Simulation summary

CaNH [I4mm]
functional: r2SCAN meta-GGA
density ρ: 2.61 g/cm³
decomposition energy ΔE<sub>d</sub> (compound minus competing phases): 43 meV atom⁻¹
E<sub>coh</sub> per atom: 3.95 eV/atom

ThRu2B2 [Fddd]
functional: DFT (PBEsol)
bulk modulus: 208 GPa

K3 O8 P2 Tb1 [#164]
functional: r2SCAN meta-GGA
density ρ: 3.67 g/cm³
decomposition energy ΔE<sub>d</sub> (compound minus competing phases): 28 meV atom⁻¹

Al3 Fe1 [#136], (212) surface, no spin
functional: r²SCAN+rVV10
remark: may be polar
surface energy per unit area: 2.13 J m-2

N2 Nb1 Sc1 [#123], (210) surface
functional: r²SCAN+rVV10
surface energy per unit area: 2.13 J m-2

Zr2CuSi2 [C2/m], (10-1) surface
functional: r2SCAN meta-GGA
surface energy per unit area: 2.00 J m-2

Ca1 Cs4 F6 [#167]
functional: r²SCAN+rVV10
cell volume per atom: 22.9 A^3/atom

KMnAs [P4/nmm]
functional: r2SCAN meta-GGA
largest site-resolved magnetic moment: 4.09 Bohr magnetons
μ<sub>0M</sub>: 0.00 T
energy gain of the FM state over the most stable alternative spin configuration: -368 meV per magnetic atom
experiment: ordered moment 4.03 μB (for Mn, at 14 K, by neutron diffraction)

Mg1 Pr2 Sb4 [#115], (112) surface
functional: r²SCAN+rVV10
surface energy per unit area: 0.85 J m-2

In4 S3 [#58], anion: S
functional: r²SCAN+rVV10
hydrolysis reaction energy ΔE for H<sub>2</sub>S generation: 0.00 eV per H₂O

As1 Se2 Te1 [#1]
functional: r²SCAN+rVV10
bulk modulus: 9 GPa

In3 Sc2 [#83]
functional: r2SCAN meta-GGA
computed VBM–CBM gap: 0.00 eV

Ti<sub>2</sub>GeC MAX phase
functional: r2SCAN meta-GGA
bulk modulus: 166 GPa
experiment: bulk modulus 211 GPa (MAX phase)

Cu1 In1 Ti2 [#123]
functional: r²SCAN+rVV10
computed VBM–CBM gap: 0.00 eV

Ba3 Lu2 O6 [#64], point defect V<sub>Lu</sub><sup>0</sup>, Lu-rich
functional: r2SCAN meta-GGA
energy of formation: 12.10 eV

rock-salt LaS
functional: r²SCAN+rVV10
cell volume per atom: 25.2 A^3/atom
experiment: volume 25.08 Å³/atom (diffraction)